Computed values

According to DFT-r2SCAN, tetragonal NiSi3P4 in I-42m has a calculated band gap of 0.44 eV.

According to r2SCAN+rVV10, orthorhombic ordered GaAs0.25P0.75 in Amm2 has a calculated band gap of 1.59 eV. Measurements on GaAs0.25P0.75 (alloy, F-43m) find a band gap of 2.12 eV (300 K, indirect, single-crystal epitaxial film, optical measurement).

At the DFT-HSE06 level, orthorhombic SrYGa3O7 (strontium yttrium gallium oxide) in Cmm2 shows a calculated band gap of 4.99 eV.

According to DFT-r2SCAN, hexagonal intermetallic La3PdCu5 in P-62m has a calculated band gap of 0.00 eV.

According to DFT-HSE06, tetragonal Ba24Sn7O36(CO4) in I-4m2 has a calculated band gap of 3.15 eV.

At the evGW0 level, cubic Ba6ZrO8 (barium zirconium oxide) in Fm-3m shows a calculated band gap of 4.60 eV.

According to DFT-HSE06, monoclinic BaWN3 (barium tungsten nitride) in P21/c has a calculated band gap of 2.35 eV.

At the r2SCAN+U level, orthorhombic sodium manganese(III) oxide shows a calculated band gap of 2.02 eV.

According to evGW0, trigonal LaGaTeO6 in P-31c has a calculated band gap of 6.33 eV.

At the DFT-HSE06 level, SrBi2Te4 in R-3m shows a calculated band gap of 1.26 eV.

According to DFT-r2SCAN, tetragonal La3Mo2N6 (lanthanum molybdenum nitride) in I4/mmm has a calculated band gap of 0.00 eV.

At the DFT-HSE06 level, orthorhombic Li2PdP2O7 in Imma shows a calculated band gap of 2.94 eV.

At the rev-vdW-DF2 level, ilmenite-type zinc metatitanate in R-3 shows a calculated band gap of 3.06 eV. Experimentally, it has a band gap of 3.1 eV.

At the DFT-HSE06 level, Ag2Al2TeS3 in C2 shows a calculated band gap of 2.62 eV.

At the r2SCAN+D4 level, rhombohedral HgGa2Se2 (mercury gallium selenide) in R-3m shows a calculated band gap of 1.57 eV.

According to DFT-r2SCAN, orthorhombic Sc3GeSe2 in Immm has a calculated band gap of 0.00 eV.

At the DFT-HSE06 level, tetragonal Zn2GeTe4 in I-42m shows a calculated band gap of 1.12 eV.

At the DD-r2SCANH with spin-orbit coupling level, monoclinic Ga4SnS7 (gallium tin sulfide) in Pc shows a calculated band gap of 3.77 eV. Experimentally, Ga4SnS7 (Pc) has a band gap of 3.1 eV (monoclinic).

According to DFT-HSE06, Ba4Bi2O in I4/mmm has a calculated band gap of 1.08 eV.

At the DFT-HSE06 level, orthorhombic Ba2PrGaS5 (barium praseodymium gallium sulfide) in Fmmm (remark: 4f levels left out) shows a calculated band gap of 2.49 eV.

According to DFT-r2SCAN, Mg2NiIrO6 in P21/c has a calculated band gap of 0.00 eV.

At the DFT-r2SCAN level, monoclinic intermetallic Ni7Rh3 in C2/m shows a calculated band gap of 0.00 eV.

At the evGW0 level, monoclinic LaYO2(O2) in Cm shows a calculated band gap of 6.63 eV.

According to DFT-HSE06, NbSe2Br2 in P-1 has a calculated band gap of 1.85 eV.

At the DD-r2SCANH with spin-orbit coupling level, monoclinic MgBe2Te3 (magnesium beryllium telluride) in Cc shows a calculated band gap of 2.91 eV.

At the DFT-HSE06 level, tetragonal BaSrZnWO6 in I-4 (no spin) shows a calculated band gap of 4.65 eV. When BaSrZnWO6 (Fm-3m) is measured, the band gap is 3.5 eV (powder, 295 K, diffuse reflectance).

At the r2SCANh level, monoclinic titanium(IV) carbonate in P21/c shows a calculated band gap of 3.23 eV.

At the DFT-r2SCAN level, tetragonal CaInN (calcium indium nitride) in P4/nmm shows a calculated band gap of 0.00 eV.

According to DFT-r2SCAN, orthorhombic intermetallic ScMo in Pmma has a calculated band gap of 0.00 eV.

At the DFT-HSE06 level, monoclinic Ca2Te3O8 in C2/c shows a calculated band gap of 4.94 eV.

According to DFT-HSE06, cubic ordered InAs0.9375P0.0625 in I-43m has a calculated band gap of 0.50 eV.

According to DFT-HSE06, monoclinic Ti4Sb2O11 in C2/c has a calculated band gap of 3.44 eV.